[GGA-PBE] C3 Ga2 Hg3 In1 (P-62m) (remark: doubtful): density of states within about 0.2 eV of the Fermi level = 0.183 states/eV per atom
[r²SCAN] ordered In0.5Ga0.5Te, 2D form (remark: doubtful): electron affinity = 3.96 eV
[GGA-PBE] ordered Ta0.5Nb0.5P (Imm2): formation energy = -1.01 eV/atom
[r²SCAN] ordered Sn0.2Si0.8C (R3m), pressurized to 12 GPa: calculated smallest direct gap = 2.984 eV
[SCAN] ordered In0.8Al0.2P (Imm2): calculated smallest direct gap = 1.206 eV; vs measured: In0.8Al0.2P (P63mc): band gap = 1.8 eV (nanostructure, 300 K, broad cathodoluminescence peak assigned to the shell)
[r²SCAN] Ba1 Cu2 Se2 (I4/mmm): bulk modulus = 62 GPa
[r²SCAN+D3(BJ)] AsI3 (R-3), at 1.5 GPa (remark: doubtful): mean electron effective mass = 0.46 m_e
[r²SCAN] delta′-niobium nitride (P63/mmc), P63/mmc before relaxation: volume = 10.7 Å³/atom; vs measured: volume = 10.55 Å³/atom (diffraction)
[revTPSS] rock-salt titanium nitride: formation energy = -1.80 eV/atom; vs measured: formation enthalpy = -336 kJ/mol (NaCl type, 298 K)
[GGA-PBE] Ni2 Si2 Y1 (I4/mmm): density of states within about 0.2 eV of the Fermi level = 0.610 states/eV per atom
[mBJ] PbZnSeTe (P3m1): hole mass (harmonic mean over directions) = 0.562 m_e
[AM05] hexagonal gallium phosphide: calculated band gap = 1.31 eV; vs measured: GaP (P63mc): band gap = 2.19 eV (nanostructure, film, 10 K, photoluminescence excitation)
[r²SCAN+D3(BJ)] As1 Ga1 P1 Tl1 (I-4m2) (remark: doubtful: it includes the strain energy of another functional's geometry): formation energy = -0.15 eV/atom
[DFT-LDA] LuCoGa5 (P4/mmm), -3% uniaxial strain along [001]: density of states within about 0.2 eV of the Fermi level = 0.274 states/eV per atom, energy relative to the unstrained cell = 7.866 meV/atom, uniaxial stress, positive in tension = -5.358 GPa
[r²SCAN] Pd3Ru (Pm-3m): longitudinal speed of sound in a polycrystal = 5.322 km/s, transverse speed of sound in a polycrystal = 2.720 km/s, elastic Debye temperature = 371.6 K
[PW91] Sb3GaSe4Te2, sheet, +1% biaxial strain in its plane (remark: doubtful): electron affinity = 4.69 eV